Simulation summary

* ordered W0.5Mo0.5S2 (Pmma): rev-vdW-DF2 theoretical band-gap energy 0.86 eV [observed: W0.5Mo0.5S2 (alloy, P63/mmc): band gap = 1.4 eV (photoluminescence at ambient conditions)]
* SiCO4 (C2221), (110) surface, 13.5 Å thick film: hybrid DFT (HSE06) theoretical band-gap energy 5.08 eV
* AgCuO (P4322): LAK theoretical band-gap energy 0.75 eV
* MnCo (P-6m2): WC theoretical band-gap energy 0.00 eV
* Sn2PtS3Se3 (Cm): HSEsol theoretical band-gap energy 1.05 eV
* ordered PtS0.5SeTe0.5 (P3m1), free-standing 2D crystal, 3 ML: vdW-DF-cx theoretical band-gap energy 0.00 eV
* FeCoPd2 (Pmmm), (110) surface, 4.4 Å thick film: DFT (r2SCAN) theoretical band-gap energy 0.00 eV
* MoSeTe (P-3m1): rev-vdW-DF2 theoretical band-gap energy 0.43 eV
* ScCd3 (P63/mmc): r2SCAN+rVV10 theoretical band-gap energy 0.00 eV
* KTaO3 (R-3): HSE06@PBE theoretical band-gap energy 6.52 eV [observed: KTaO3 (perovskite, Pm-3m): band gap = 3.5 eV (approximate)]
* wurtzite BP (P63mc), (11-20) surface, 14.4 Å thick film: HSE06@PBE theoretical band-gap energy 1.52 eV [observed: bulk BP (F-43m): band gap = 2.0 eV (300 K)]
* ordered GeS1.25Se0.75 (Cm): HSEsol theoretical band-gap energy 0.00 eV
* Ge5Si2C (P3m1), (11-20) surface, 9.4 Å thick film: DFT (r2SCAN) theoretical band-gap energy 0.43 eV
* Ba3Ge2 (P43212), (100) surface, 6.2 Å thick film: DFT-PBE theoretical band-gap energy 0.00 eV
* CaMn5S6 (C2/m), (100) surface, 16.6 Å thick film: DFT-PBE (remark: not the ground state) theoretical band-gap energy 0.00 eV
* MgO (Fm-3m), (110) surface, 14.9 Å film: HSE06@PBE theoretical band-gap energy 3.73 eV [observed: bulk MgO (Fm-3m): band gap = 7.8 eV (direct)]
* NaIn (Pm-3m), (110) surface, 13.4 Å film: DFT (LDA) theoretical band-gap energy 0.00 eV
* Li2HCl (R-3m), (10-10) surface, 4.8 Å film: HSE06@PBE theoretical band-gap energy 4.50 eV
* SnSeS (P1), free-standing 2D crystal, 2 ML: revPBE+D3(BJ) theoretical band-gap energy 1.04 eV [observed: SnSeS (alloy, P-3m1): band gap = 1.59 eV (nanostructure, diffuse reflectance)]
* Ta2Mo (Fmmm): rSCAN theoretical band-gap energy 0.00 eV
* rhombohedral WS2, free-standing 2D crystal, 3 ML: DFT (LDA) theoretical band-gap energy 1.18 eV [observed: WS2 (R3m): optical gap = 2.0 eV (nanostructure, 1 layer, 295 K, photoluminescence)]
* ZnSn3O4 (P4mm): LDA+U theoretical band-gap energy 1.18 eV
* ordered Sn0.5Ge0.5O2 (Cmmm), (100) surface, 6.5 Å thick film: hybrid DFT (HSE06) theoretical band-gap energy 2.67 eV
* ordered Mg0.5Zn0.5O (R-3m), (10-10) surface, 5.2 Å thick film: DFT-PBEsol theoretical band-gap energy 0.68 eV [observed: Mg0.5Zn0.5O (alloy, P63mc): band gap = 4.5 eV (film)]
* FeB-type MnB (Pnma): DFT-PBE theoretical band-gap energy 0.00 eV [observed: band gap = 0 eV (a metal, no gap)]
* In4AsP3 (Amm2): hybrid DFT (HSE06) theoretical band-gap energy 0.75 eV
* HfZrO4 (C2/m): HSE06@PBE theoretical band-gap energy 6.09 eV
* GaInO3 (R3c): DFT-PBE theoretical band-gap energy 1.81 eV [observed: GaInO3 (β-Ga2O3 type, C2/m): band gap = 3.3 eV (approximate)]
* orthorhombic MgGeN2 (Pna21), (010) surface, 16.6 Å film: DFT-PBE theoretical band-gap energy 2.28 eV [observed: MgGeN2 (Pna21): band gap = 4.28 eV (film, optical transmittance)]
* Mo2SSe2Te (P21/m): HSE06@PBE theoretical band-gap energy 1.37 eV
* Bi2Te3 (R-3m), free-standing 2D crystal, 2 ML: HSE06@PBE theoretical band-gap energy 0.83 eV [observed: Bi2Te3 (R-3m): band gap = 0.5 eV (film, 1 layer, In situ ARPES)]
* Zn5Se3Te2 (Imm2): DFT-PBEsol theoretical band-gap energy 0.76 eV